{"compound": "L12 Pd3V", "lab value": "Pd3V (I4/mmm): shear modulus = 75.5 GPa (ultrasonic sound velocities at 10 MHz)", "method": "DFT (r2SCAN)", "shear modulus of elasticity [GPa]": 82, "elastic modulus (E) [GPa]": 214}
{"compound": "NbZrC2", "space_group": "R-3m", "lab value": "Zr0.5Nb0.5C (alloy, Fm-3m): Young's modulus = 451 GPa (before irradiation)", "method": "r2SCAN+rVV10", "shear modulus of elasticity [GPa]": 200, "elastic modulus (E) [GPa]": 484}
{"compound": "InZr36Ge17N18", "space_group": "P-6m2", "method": "DFT (r2SCAN)", "shear modulus of elasticity [GPa]": 83, "elastic modulus (E) [GPa]": 212}
{"compound": "GaZn2CuTe4", "space_group": "I-4", "method": "DFT (r2SCAN)", "shear modulus of elasticity [GPa]": 27, "elastic modulus (E) [GPa]": 68}
{"compound": "CaGeF6", "space_group": "R-3", "method": "DFT (r2SCAN)", "shear modulus of elasticity [GPa]": 18, "elastic modulus (E) [GPa]": 36}
{"compound": "Al3Pd5", "space_group": "I4/mmm", "method": "DFT (r2SCAN)", "shear modulus of elasticity [GPa]": 55, "elastic modulus (E) [GPa]": 148}
{"compound": "IrPb6O12", "space_group": "R-3", "method": "DFT (PBEsol)", "shear modulus of elasticity [GPa]": 33, "elastic modulus (E) [GPa]": 92}
{"compound": "cubic perovskite BaNbO3", "space_group": "Pm-3m", "method": "r2SCAN+rVV10", "shear modulus of elasticity [GPa]": 102, "elastic modulus (E) [GPa]": 259}
{"compound": "lanthanum aluminum germanide", "space_group": "I41md", "method": "r2SCAN+rVV10", "shear modulus of elasticity [GPa]": 56, "elastic modulus (E) [GPa]": 135}
{"compound": "LuMoO4", "space_group": "C2/c", "method": "DFT (r2SCAN)", "shear modulus of elasticity [GPa]": 77, "elastic modulus (E) [GPa]": 202}
{"compound": "CaScTiP3O12", "space_group": "R3c", "method": "r2SCAN+U", "shear modulus of elasticity [GPa]": 56, "elastic modulus (E) [GPa]": 147}
{"compound": "ZnCaTeS", "space_group": "R3m", "method": "r2SCAN+rVV10", "shear modulus of elasticity [GPa]": 5, "elastic modulus (E) [GPa]": 15}
{"compound": "Sn2Ba3", "space_group": "R-3", "method": "r2SCAN+rVV10", "shear modulus of elasticity [GPa]": 11, "elastic modulus (E) [GPa]": 28}
{"compound": "CdPd5S", "space_group": "P4/mmm", "method": "DFT (r2SCAN)", "shear modulus of elasticity [GPa]": 44, "elastic modulus (E) [GPa]": 122}
{"compound": "GaCoFeV", "space_group": "F-43m", "method": "DFT (r2SCAN)", "shear modulus of elasticity [GPa]": 110, "elastic modulus (E) [GPa]": 275}
{"compound": "Ni4FeGd", "space_group": "P-6m2", "method": "DFT (r2SCAN)", "shear modulus of elasticity [GPa]": 72, "elastic modulus (E) [GPa]": 186}